First-principles data

Mn2NiAg in P4/mmm; DFT (LDA); magnetization M: 1.95 Bohr magnetons per atom
Fe2Pt3Pd3 in P4mm; DFT (LDA); magnetization M: 1.05 Bohr magnetons per atom
Co2 Ni2 Pd1 in R-3m, pressurized to 5 GPa; DFT-PBE; magnetization M: 1.00 Bohr magnetons per atom
Ni2 Pd1 in P-3m1; DFT-PBE (remark: doubtful); magnetization M: 0.00 Bohr magnetons per atom
Cl4 Cs1 Mn1 Rb1 in I4mm, FM state; PW91; magnetization M: 0.71 Bohr magnetons per atom
Ba1 O6 Ru2 Sr1 in Imm2, pressurized to 10 GPa; DFT-r2SCAN; magnetization M: 0.40 Bohr magnetons per atom
Cr1 Ge1 Te3, 2D sheet, biaxially strained in plane by -2.4%; DFT-r2SCAN; magnetization M: 0.60 Bohr magnetons per atom
Cr1 P1 S4, 2D sheet, biaxially strained in plane by +1%; rVV10; magnetization M: 0.50 Bohr magnetons per atom
Fe1 Mn1 Ta2 in P4/mmm; DFT (LDA); magnetization M: 0.15 Bohr magnetons per atom
CaIrO3 in Cmcm; DFT-PBE; magnetization M: 0.13 Bohr magnetons per atom; vs measured: saturation moment per atom 0.008 μB (polycrystal, 5 K, SQUID magnetometry)
A15 V3Ga in Pm-3n, +5.4% shear strain between [001] and [110]; DFT-PBE; magnetization M: 0.00 Bohr magnetons per atom
RhCo in P-6m2; DFT-PBE; magnetization M: 1.16 Bohr magnetons per atom
Co1 Cu1 Se2 in P3m1; DFT-PBEsol (remark: not the ground state); magnetization M: 0.31 Bohr magnetons per atom
Mn3 N1 Pd1 in Pm-3m, in the Mn₃NiN lattice; rSCAN; magnetization M: 1.86 Bohr magnetons per atom
Pt1 Te4 Ti1 in P2/m; WC; magnetization M: 0.03 Bohr magnetons per atom
Hf1 O4 V1 in P2₁, ferromagnetic (010) sheets with alternating magnetization; DFT-PBE; magnetization M: 0.00 Bohr magnetons per atom
C5 Cr4 Ta1 in R-3m, FM state; DFT-PBE; magnetization M: 0.51 Bohr magnetons per atom
Co2 V1 in P-3m1; DFT-PBE; magnetization M: 0.47 Bohr magnetons per atom
Co2 O7 Sb2 in Fd-3m; PBE+U; magnetization M: 0.00 Bohr magnetons per atom
Co3 N1 Zn1 in Pm-3m, FM state; RPBE; magnetization M: 0.61 Bohr magnetons per atom
Co1 Ni3 in Cmmm; vdW-DF-cx; magnetization M: 0.87 Bohr magnetons per atom; vs measured: Co1 Ni3 (alloy, Fm-3m): saturation moment per atom 0.9625 μB (magnetic induction)
Li1 Na1 Se4 V2 in P2/m, uniaxial strain ε = +0.75% along [001]; DFT-PBEsol; magnetization M: 0.50 Bohr magnetons per atom
Co1 Mo1 Ru2 in P4/mmm, in the NbRu₂Co lattice; DFT-PBEsol; magnetization M: 0.00 Bohr magnetons per atom
PbRu2SnO6 in P4/mmm; DFT-PBEsol (remark: doubtful); magnetization M: 0.32 Bohr magnetons per atom
Cu5 Mn1 in P2/m; DFT-PBE; magnetization M: 0.60 Bohr magnetons per atom
Hf1 S8 Ti1 Zr2 in Pmm2; DFT-PBEsol; magnetization M: 0.02 Bohr magnetons per atom
Na4IrO4 in I4/m, -3.6% uniaxial strain along [110]; DFT (LDA); magnetization M: 0.33 Bohr magnetons per atom
O4 Ti1 V1 in Pmmm, under biaxial strain of -1.5% in the (001) plane; DFT-PBE; magnetization M: 0.17 Bohr magnetons per atom
Cr6 P1 Sb5 in R32, in the Cr₆PAs₅ lattice; DFT-PBEsol; magnetization M: 0.88 Bohr magnetons per atom
S4 Sn1 V1, 2D sheet; DFT (LDA); magnetization M: 0.04 Bohr magnetons per atom
Cd1 Co1 O2 in P-4m2, uniaxial strain ε = +0.5% along [110]; DFT-PBE; magnetization M: 0.00 Bohr magnetons per atom
ErGa3 in Pm-3m, at 15 GPa; DFT-r2SCAN; magnetization M: 0.67 Bohr magnetons per atom